Calculations on a (102) slab of Ti2ZnAl (space group P4/mmm) with r2SCAN meta-GGA yield a surface energy of 1.75 J/m².
Calculations on Hf5BN4 (space group I4/m) with r2SCAN meta-GGA yield an energy of formation of -1.72 eV per atom.
Calculations on hexagonal GdInO3 with r2SCAN meta-GGA yield a bulk modulus of 154 GPa.
With r2SCAN meta-GGA, we obtain for Cu2Al2TeS3 (space group C2) a density of 4.13 g/cm³, an energy above competing phases of 46 meV/atom and a cohesive energy of 4.05 eV/atom.
Calculations on a (101) slab of TmMnSi (space group Pnma) with r2SCAN meta-GGA yield a work function of 3.25 eV.
Calculations on Rb2LiNbS4 (space group P-1) with r²SCAN+rVV10 yield a shear modulus of 10 GPa and a Young's modulus of 27 GPa.
With r2SCAN meta-GGA, we obtain for KZnSb (space group P-6m2) a net moment of 0.00 μB per atom.
With HSE06 hybrid DFT, we obtain for Ti2Si2O7 (space group C2/m) a theoretical band gap of 3.16 eV.
Calculations on double perovskite Ba2YSbO6 (space group Fm-3m) with r2SCAN meta-GGA yield an electronic permittivity by r2SCAN of 3.95.
With r²SCAN+U, we obtain for BiFeO4 (space group I41md) a density of 7.49 g/cm³ and an energy above competing phases of 43 meV/atom.
When MnF2 (P42/mnm) is measured, the volume is 13.10 Å³/atom (diffraction). With r²SCAN+U, we obtain for fluorite-type MnF2 a volume of 11.5 Å³ per atom.
Calculations on α-GaGeTe with vdW-DF-cx yield an energy of formation of -0.20 eV per atom.